First-principles data

| Crystal | Space group | Case | experiment | Functional | Remark | Result |
|---|---|---|---|---|---|---|
| Na2Zn2O3 | P4_32_12 | - | - | HSE06 | - | theoretical band gap 2.94 eV |
| LiTa3O8 | C2/c | - | - | r2SCAN | - | electronic permittivity by r2SCAN 4.72 |
| ThCo2B2 | I4/mmm | - | - | r2SCAN | - | volume 12.6 Å³ per atom |
| Sc3SiS2 | Immm | - | - | r2SCAN+rVV10 | - | elongation of the equilibrium shape 1.02; flatness of the equilibrium shape 1.008; mean surface energy of the equilibrium shape 0.92 J/m²; formation energy of a 5 nm particle -1.575 eV per atom; sphericity of the equilibrium shape 0.82 |
| cubic PbZrO3 | Pm-3m | - | PbZrO3 (Pbam): volume 14.27 Å³/atom (100 K, diffraction) | B3LYP | - | volume 14.7 Å³ per atom |
| Ni3(AsO4)2 | Cmce | (130) surface | - | r2SCAN+U | with the NH3 split | adsorption energy of NH3 on a metal or metalloid ion -2.32 eV |
| alpha-SrSi2 | - | - | SrSi2 (I41/amd): formation enthalpy -120.9 kJ/mol (298 K, Knudsen effusion mass spectrometry and weight loss) | r2SCAN | - | energy of formation -0.42 eV per atom |
| ordered AgIn0.5Ga0.5Te2 | I-4 | - | - | a fit to the RPA's screening (on r2SCAN's bands) | - | inverse range of the screening 1.15 Å⁻¹ |